We ran PBEsol on NaZnAsO₄ (space group I4̄) and found that its G_VRH is 16.71 GPa, its VRH-averaged elastic modulus E is 45.09 GPa, its C11 is 80.19 GPa, its C12 is 38.36 GPa and its C13 is 42.31 GPa.
When Hg₃Ga₃S₃Te₂Se (space group P31m) is calculated with r2SCAN+D3(BJ), the E_f is -0.33 eV/atom.
We ran r²SCAN on Hf₂ZrNi (space group P4/mmm) and found that its E_f is -0.19 eV/atom.
We ran PBEsol on RbIn2TlSe4 (space group P-6m2) and found that its C13 is 27.36 GPa, its C33 is 69.20 GPa, its C44 is 20.33 GPa, its ν_VRH is 0.297, its longitudinal sound velocity vl (polycrystalline) is 3.295 km s⁻¹ and its vt (polycrystal) is 1.772 km s⁻¹.
We ran rVV10 on In2BiSbS2 (space group Cm) and found that its B0 is 19 GPa.
When KCd₂InSe₄ (space group I4̄2m) (+1% biaxial strain in the (001) plane) is calculated with HSE06 (remark: doubtful: it relaxed to a cell whose proportions differ from the given one's by over 8%), the V/N is 31.7 Å³ per atom.
We ran HSE06 on HfZrNbTe₆ (space group P3m1) (+1.6% biaxial strain in the (0001) plane) and found that its N(E) within ~0.2 eV of EF is 0.344 states/eV per atom.
When Sc₄MoAl₃ (space group I4/mmm) is calculated with PBEsol+DMFT, the calculated energy band gap is 0.00 eV.
We ran r²SCAN on Rh₄Ni (space group I4/m) (at 2.5 GPa) and found that its N(E) within ~0.2 eV of EF is 1.438 states/eV per atom.
We ran vdW-DF2 on KRbSr2Bi2 (space group P4mm) and found that its V/N is 49.2 Å³ per atom.
We ran PBEsol on Be4TeO3 (space group P-43m) (remark: doubtful: the cell and its end members may not have kept one structure) and found that its mixing enthalpy with respect to F4̄3m BeTe and F4̄3m BeO is 727.0 meV atom⁻¹.
We ran PBEsol on BaSr2Tl3S3Cl3 (space group Cm) (-1% biaxial strain in the (001) plane) and found that its calculated smallest direct gap is 2.624 eV.
When NiBi₂ (space group C2/m) (at 0.5 GPa) is calculated with r²SCAN, the V/N is 23.8 Å³ per atom.
When Mo₂Nb₃N₅ (space group P6̄m2) is calculated with PBEsol, the lowest zone-centre optic mode frequency (negative when imaginary) is 101.4 cm^-1, the phonon-limited in-plane resistivity ρab at 300 K is 63.71 uOhm cm, the e-ph resistivity at 300 K (I ∥ c) is 133.0 uOhm cm, the electron-phonon coupling strength λ is 1.363 and the mean free path le of conduction electrons at 300 K is 2.484 nm.
We ran PET-OMAD-S (machine-learned potential) on Al2GeSe (space group I-42d) and found that its C44 is 34.66 GPa, its ν_VRH is 0.293, its longitudinal sound velocity vl (polycrystalline) is 5.114 km s⁻¹, its vt (polycrystal) is 2.767 km s⁻¹ and its θD from elastic constants is 320.3 K.
We ran PBEsol on Ag2ZnSiS4 (space group I-4) (-0.8% uniaxial strain along [110]) and found that its lowest zone-centre optic mode frequency (negative when imaginary) is 31.67 cm^-1.
We ran evGW@r2SCAN on CsPtO₆I (space group P312) and found that its calculated smallest direct gap is 5.044 eV.
We ran PBEsol on LaScSi (space group I4/mmm) and found that its B0 is 64 GPa.
We ran LAK on MgHf3N4 (space group Pm-3m) and found that its V/N is 11.4 Å³ per atom.
We ran HSE06 on ScGa2AlN4 (space group P2/m) and found that its effective mass of electrons is 0.29 mₑ.
We ran PET-MAD-S 1.6 (machine-learned potential) on CaCuAl (space group P6̄2m) and found that its lowest zone-centre optic mode frequency (negative when imaginary) is 89.10 cm^-1.
We ran PBEsol on AgInS₂ (space group R3̄m) and found that its crystallographic density Dx is 6.215 g/cm3, its average nearest-neighbor distance is 2.661 Å, its unit cell dimension a is 3.761 Å, its cell parameter along the c axis is 18.77 Å and its mean bond length between the Ag site and its 6 nearest neighbours is 2.707 Å. Experiment gives it a = 3.76, c = 19.364 Å (diffraction). Experiment gives AgInS2 (laforetite, I-42d) a density of 4.92 g/cm³.
When SrPdMnGe₂ (space group F222) is calculated with HSE06 (remark: doubtful), the V/N is 20.3 Å³ per atom.
We ran PBEsol on Pb3CdTe4 (space group Pmmm) (-2% biaxial strain in the (001) plane) (remark: doubtful) and found that its E(ε) − E(0) is 7.386 meV atom⁻¹.